Formula & Symmetry & Case & Functional & Remark & Result & measured \\
\hline
InGa$_{4}$N$_{2}$As$_{3}$ & R3m, No. 160 & - & r2SCAN & - & DOS within ~0.2 eV of E$_{F}$ 0.077 states/eV per atom & - \\
MgPbAsP & I2$_{1}$2$_{1}$2$_{1}$, No. 24 & - & PET-OMat-S (machine-learned potential) & - & ΔH$_{f}$ -0.12 eV atom⁻¹ & - \\
PtAl & P4/nmm & - & HSE06 & - & DOS within ~0.4 eV of E$_{F}$ 0.234 states/eV per atom & - \\
Zr-Ir-Zn-In compound ZrIrZnIn & F-43m, No. 216 & - & MACE-MPA-0 (machine-learned potential) & without LO-TO splitting & highest Γ-point phonon frequency 184 cm⁻¹ & - \\
Ba-Au-Cd compound BaAuCd$_{3}$ & I4mm, No. 107 & - & r2SCAN+SOC & - & ΔH$_{f}$ -0.44 eV atom⁻¹ & - \\
wurtzite MgTe & P6$_{3}$mc, No. 186 & - & AM05 & - & atomic volume 34.5 Å^3/atom & volume = 33.00 Å³/atom (diffraction) \\
Zr6ScGa2C3 & C2/m & - & HISS & - & calculated band gap 0.00 eV & - \\
NaLiTeO$_{4}$ & I-4, No. 82 & uniaxially strained by +0.8% along [110] & HSE06 & - & lowest optical-branch frequency at the BZ center (negative for an imaginary mode) 142.5 cm⁻¹ & - \\
cesium silver aluminum chloride Cs$_{2}$AgAlCl$_{6}$ & Fm-3m, No. 225 & - & M08-SO & - & calculated minimum direct band gap 6.702 eV & - \\
Co4Ni2Al5In & I4/mmm & - & PBEsol+SOC & doubtful: it includes the strain energy of another functional's geometry & ΔH$_{mix}$ relative to Co$_{2}$NiAl$_{3}$ (P4/mmm) and Co$_{2}$NiIn$_{3}$ (P4/mmm) 40.48 meV per atom & - \\
copper molybdenum bromide Cu$_{2}$MoBr$_{6}$ & R-3, No. 148 & (0001)-plane biaxial strain: +2.4% & LDA & - & net magnetization 0.22 Bohr magnetons per atom & - \\
CsGaSe2 & C2/c & - & PET-OMAD-S (machine-learned potential) & - & B$_{0}$ 13 GPa & - \\
Hf2Ti3N4 & P-3m1 & - & r2SCAN & - & atomic volume 11.5 Å^3/atom & - \\
cesium thallium oxide CsTlO$_{2}$ & R-3m, No. 166 & (0001)-plane biaxial strain: -0.75% & SevenNet-0 (machine-learned potential) & - & E$_{strain}$ 0.894 meV per atom; direction-averaged in-plane stress σ$_{ip}$ (positive for tension) -1.008 GPa & - \\
Ti2MoCr & Fm-3m & - & r2SCAN & not the ground state & density ρ 6.438 g/cm3; ⟨d$_{NN}$⟩ 2.733 Å; length of lattice vector a 6.311 Å; average of the 8 shortest interatomic distances from the Ti site 2.733 Å & - \\
PbSi$_{2}$CGe$_{2}$ & Cm, No. 8 & - & HSE06 & - & calculated band gap 0.00 eV & - \\
Au-Bi compound AuBi & Cmcm, No. 63 & - & LDA & - & atomic volume 24.8 Å^3/atom & - \\
Ag3ScIn2Se6 & C2/m & - & r2SCAN & - & directional harmonic mean hole mass ⟨1/m$_{h}$*⟩⁻¹ 0.761 m_0; ΔH$_{mix}$ relative to AgScSe$_{2}$ (R-3m) and AgInSe$_{2}$ (R-3m) 16.54 meV per atom & - \\
Mg-Y-Ag-Cu compound MgYAgCu & F-43m, No. 216 & - & PET-OMat-S (machine-learned potential) & - & Hill-averaged shear modulus G$_{H}$ 11.86 GPa; polycrystalline Young's modulus (Hill) 33.54 GPa; elastic stiffness coefficient c$_{11}$ 81.53 GPa; elastic stiffness coefficient c$_{12}$ 56.73 GPa; elastic stiffness coefficient c$_{44}$ 11.52 GPa; Voigt-Reuss-Hill Poisson ratio ν$_{VRH}$ 0.414 & - \\
lithium gold germanide LiAuGe$_{2}$ & P-6m2, No. 187 & - & SOGGA & - & ΔH$_{f}$ 0.58 eV atom⁻¹ & - \\
K2HgSnSe4 & I-42m & +1.5% biaxial strain in the (001) plane & SG4 & - & atomic volume 28.7 Å^3/atom & unstrained K2HgSnSe4 (I-42m): volume = 28.27 Å³/atom (diffraction) \\
Sr-Rh-Ag compound Sr$_{2}$RhAg & P4/mmm, No. 123 & - & HISS & - & calculated band gap 0.00 eV & - \\
Ti2VSi3 & Amm2 & -0.8% biaxial strain in the (100) plane & r2SCAN & - & atomic volume 13.7 Å^3/atom & - \\
copper silicide Cu$_{3}$Si & P6$_{3}$/mmc, No. 194 & - & r2SCAN & - & density ρ 7.799 g/cm3; ⟨d$_{NN}$⟩ 2.518 Å; length of lattice vector a 5.128 Å; unit cell dimension c 4.090 Å; minimum pair distance r$_{min}$ around Cu sites 2.518 Å & - \\
magnesium mercury zinc sulfide Mg$_{2}$HgZnS$_{4}$ & R3m, No. 160 & - & PET-MAD-S 1.6 (machine-learned potential) & - & lowest optical-branch frequency at the BZ center (negative for an imaginary mode) 28.20 cm⁻¹; mean phonon thermal conductivity κ$_{ph}$ at a temperature of 300 K 3.999 W m-1 K-1; in-plane (⊥ c) lattice thermal conductivity at 300 K 5.489 W m-1 K-1; κ$_{L}$,c(300 K) 1.021 W m-1 K-1; average κ$_{L}$ at 300 K (isotopically pure) 4.121 W m-1 K-1 & - \\
Cs$_{2}$K$_{2}$Mg$_{4}$SbAs$_{3}$ & I4mm, No. 107 & (001)-plane biaxial strain: +1.5% & HSE06 & without LO-TO splitting & highest Γ-point phonon frequency 302 cm⁻¹ & - \\
Pt-Au compound PtAu$_{3}$ & C2/m, No. 12 & - & N12 & - & ΔH$_{f}$ 0.02 eV atom⁻¹ & - \\
Zn$_{5}$Se$_{2}$Te$_{3}$ & R3m, No. 160 & - & PBEsol & - & ΔH$_{f}$ -0.48 eV atom⁻¹ & - \\
Ti-Ta compound Ti$_{2}$Ta$_{3}$ & C2/m, No. 12 & - & HSE06 & - & ΔH$_{f}$ 0.07 eV atom⁻¹ & - \\
VTaNb & P3m1 & on the lattice of TiTaNb & PBEsol & - & ⟨d$_{NN}$⟩ 2.797 Å; average of the 14 shortest interatomic distances from the V site 3.007 Å & - \\
PtTiGeSi & Pmn21 & - & PBEsol & - & intrinsic resistivity at 300 K 51.2 μΩ cm & - \\
Ca2AsF & Pmmn & on the lattice of Ca2PF & TASK & - & calculated band gap 1.87 eV & - \\